Simulation summary

DFT (r2SCAN) run on Pd4Cu3Sb2 (#12) finished: mean Bader charge on palladium atoms = -0.34 e, mean Bader charge on copper atoms = 0.18 e, mean Bader charge on antimony atoms = 0.40 e
r²SCAN+rVV10 run on RbAcTe4 (#125) finished: Bader volume averaged over Rb sites = 29.9 Å³, Bader volume averaged over Ac sites = 26.5 Å³, Bader volume averaged over Te sites = 44.2 Å³
DFT (r2SCAN) run on Zn5Ga6 (#12) finished: maximum ρλ over the transport axes = 17.9 ×10⁻¹⁶ Ω m²
r²SCAN+U run on titanium(IV) sulfite (#14) finished: Bader volume averaged over Ti sites = 6.9 Å³, Bader volume averaged over S sites = 12.1 Å³, Bader volume averaged over O sites = 14.7 Å³
r²SCAN+U run on V2OF5 (#1) finished: theoretical band-gap energy = 1.02 eV
DFT (r2SCAN) run on NiAs-type molybdenum mononitride finished: compression modulus = 373 GPa [lab value: MoN (P63mc): bulk modulus 345 GPa (powder, synchrotron X-ray diffraction in a diamond anvil cell)]
hybrid DFT (HSE06) run on AgMn2SnCl8 (#10) finished: theoretical E_g (direct) = 1.48 eV
r²SCAN shifted to the HSE06 gap run on RbPdInF6 (#5) finished: static refractive index n(0) = 1.47, high-frequency dielectric constant ε_∞ = 2.16, refractive index at 589 nm = 1.48, zero-frequency electronic birefringence Δn(0) = 0.078, birefringence Δn at 589 nm = 0.085, Abbe value = 51
r²SCAN+rVV10 run on LaGaSb2 (#20) finished: average imaginary part of the interband relative permittivity (800–2500 nm) = 22
r²SCAN+U run on Sr2NiV11O22 (#6) finished: effective mass of electrons at an angle of 2° to the crystallographic c axis = 3.1 m_0, m_e* along b = 20 m_0, effective electron mass at 2° to the a* axis = 40 m_0
DFT (r2SCAN) run on La2ScPt7P3 (I-4m2) finished: average imaginary part of the interband relative permittivity (800–2500 nm) = 22
r²SCAN+rVV10 run on C16H10ClN3O2Zn (P21/m) finished: C46 = -5.1 GPa
r²SCAN+rVV10 run on C10H16B2Cl6P2 (#36) finished: average electron effective mass = 4.10 m_0
DFT (r2SCAN) run on Ni2NbGa (P63/mmc) finished: net spin moment = 0.05 μB per atom
DFT (r2SCAN) run on La2Sc2Pt2O (I4/mmm) finished: average volume per atom = 20.8 Å³/atom
r²SCAN+rVV10 run on C20H22CuN4O8 (#2) finished: effective density of states in the valence band at room temperature = 1.6e+20 per cm³, VB1–VB2 splitting in the spin channel of the VBM = 0.36 eV, separation of the valence-band edges of the two spin channels = 0.00 eV
r²SCAN+rVV10 run on CaCuVTe3 (#11) finished: theoretical band-gap energy = 0.00 eV
DFT (r2SCAN) run on La5Ga5Al2 (C2/m) finished: width of the hyperbolic region = 0.00 eV, average imaginary part of the interband relative permittivity (800–2500 nm) = 33
DFT (r2SCAN) run on BaGeB2S6 (#1) finished: compression modulus = 48 GPa
DFT (r2SCAN) run on LaCoIn (#12) finished: AFM ordering temperature (T_N) = 77 K, mean-field ordering temperature = 207 K, Θ_CW = 159 K, spin wave (SW) bandwidth W_SW = 434 meV, spin-wave velocity v_sw (maximum) = 17 km/s, magnon velocity (minimum) = 13 km/s
r²SCAN+rVV10 run on K3TmBi2S6 (#12) finished: splitting of the top two valence bands = 0.24 eV
DFT (r2SCAN) run on SrIrIn2Ga2 (#51) finished: ε″ (interband, 0.5 eV) = 30, ε″ (interband, 0.75 eV) = 13, ε″ (interband, 1 eV) = 17, ε″ (interband, 1.25 eV) = 17, ε″ (interband, 1.5 eV) = 20, ε″ (interband, 2 eV) = 31
DFT (r2SCAN) run on TaGaAl2 (#139) finished: average volume per atom = 15.6 Å³/atom
DFT (r2SCAN) run on La2Co2Zn3 (#12) finished: N(E_F) = 0.57 per eV per atom
DFT (r2SCAN) run on LaSc5Ir4 (#123) finished: electronic density of states N(E_F) with SO coupling = 0.32 per eV per atom, atomization energy per atom with SOC = 5.83 eV per atom
r²SCAN + spin-orbit coupling run on Mg4Se3S (#31) finished: spin-splitting energy ΔE (VB) = 2 meV, coefficient α of the SOC-induced valence-band spin splitting = 0.09 eV Å, conduction-electron spin splitting = 0.00 meV
DFT (r2SCAN) run on MgHfPdIn (#216) finished: σ_abs/V for a small spherical nanoparticle in water at λ = 400–700 nm = 19 μm²/μm³, σ_abs/V for a small spherical nanoparticle in water at λ = 700–1350 nm = 6.9 μm²/μm³
DFT (r2SCAN) run on La2PtAl3 (#166) finished: principal EFG component V_zz at the La site = 6.73 ×10²¹ V/m², asymmetry parameter of the electric field gradient at La = 0.00, magnitude of the La quadrupole coupling constant = 33.5 MHz, highest nuclear quadrupole resonance frequency of lanthanum = 7.18 MHz, principal EFG component V_zz at the Al site = 1.34 ×10²¹ V/m², asymmetry parameter of the electric field gradient at Al = 0.01
DFT (r2SCAN) run on dimolybdenum nitride (#60) finished: C11 = 404 GPa, C12 = 270 GPa, C13 = 279 GPa, C22 = 499 GPa, C23 = 160 GPa, C33 = 455 GPa
DFT (r2SCAN) run on Ba2Pd6SnSi (#12) finished: average volume per atom = 22.6 Å³/atom
DFT (r2SCAN) run on CaVRh2 (#123) finished: ε′(633 nm) = 7.5, imaginary part of the dielectric function at 633 nm = 29
r²SCAN+rVV10 run on HfTe6Cl6 (#57) finished: distance to the convex hull = 0.0 meV atom⁻¹, E_coh = 3.29 eV per atom, theoretical density = 4.88 g/cc, energy of formation including the spin-orbit interaction = -1.011 eV per atom